{"formula": "GaAlO3", "sg": "Pm-3m", "xc": "SevenNet-l3i5 (machine-learned potential)", "formation energy [eV per atom]": -1.55}
{"formula": "PtPdGeSi", "sg": "P21/m", "case": "(001) biaxial strain, ε = -1%", "xc": "PET-OMat-S (machine-learned potential)", "volume [Å³ per atom]": 15.9}
{"formula": "Fe3Sn", "sg": "Pm-3m", "case": "in the Fe3Ga lattice", "xc": "LDA (VWN)", "calculated band gap [eV]": 0.00}
{"formula": "rhombohedral elemental antimony", "experimental value": "highest zone-centre phonon = 149.2 cm⁻¹ (rhombohedral beta-phase (grey arsenic type), Raman spectroscopy)", "xc": "PBE+D3", "remark": "without LO-TO splitting", "highest zone-center phonon [cm⁻¹]": 147}
{"formula": "Mn2SeTe", "sg": "P-6m2", "xc": "PBE", "remark": "not the ground state; doubtful", "density of states within about 0.2 eV of the Fermi level [states/eV per atom]": 0.621}
{"formula": "orthorhombic magnesium silicon nitride", "sg": "Pna21", "case": "+2% axial strain in the [100] direction", "experimental value": "MgSiN2 (Pna21): smallest direct gap = 6.35 eV (film, optical transmittance)", "xc": "HSE06@PBE", "calculated smallest direct gap [eV]": 5.843}
{"formula": "pyrochlore bismuth pyrostannate", "sg": "Fd-3m", "xc": "r²SCAN", "calculated smallest direct gap [eV]": 3.477}
{"formula": "ZrPbH3", "sg": "Cmcm", "xc": "PW91", "calculated band gap [eV]": 0.00}
{"formula": "L12 AuCu3", "sg": "Pm-3m", "xc": "PW91", "density of states within about 0.2 eV of the Fermi level [states/eV per atom]": 0.272}
{"formula": "Ti2Nb3MoN6", "sg": "Cm", "xc": "r²SCAN", "remark": "doubtful: it includes the strain energy of another functional's geometry", "formation energy [eV per atom]": -1.23}
{"formula": "Ba2AsTaO6", "sg": "P4/mmm", "xc": "PBE", "remark": "doubtful: it includes the strain energy of another functional's geometry", "formation energy [eV per atom]": -2.49}
{"formula": "trigonal tellurium", "sg": "P3221", "case": "-0.5% axial strain in the [1-100] direction", "experimental value": "unstrained Te (P3121): volume = 33.94 Å³/atom (diffraction)", "xc": "SevenNet-0+D3(BJ) (machine-learned potential)", "remark": "doubtful: this method may have relaxed the cell to another structure than the given one", "volume [Å³ per atom]": 31.0}
{"formula": "CaFe2F8", "sg": "I422", "xc": "PBE+U", "magnetic moment [μB per atom]": 0.00}
{"formula": "Al4HfZrC5", "sg": "R3m", "case": "(0001) biaxial strain, ε = +2%", "xc": "r²SCAN", "strain normal to the (0001) plane [%]": -0.768}
{"formula": "TiRuWN3", "sg": "Pm", "xc": "r²SCAN+rVV10", "remark": "doubtful: it includes the strain energy of another functional's geometry", "formation energy [eV per atom]": -0.63}
{"formula": "hafnium(IV) telluride", "case": "2D sheet, biaxial in-plane strain ε = +2%", "xc": "PW91", "remark": "doubtful", "density of states within about 0.2 eV of the Fermi level [states/eV per atom]": 0.159}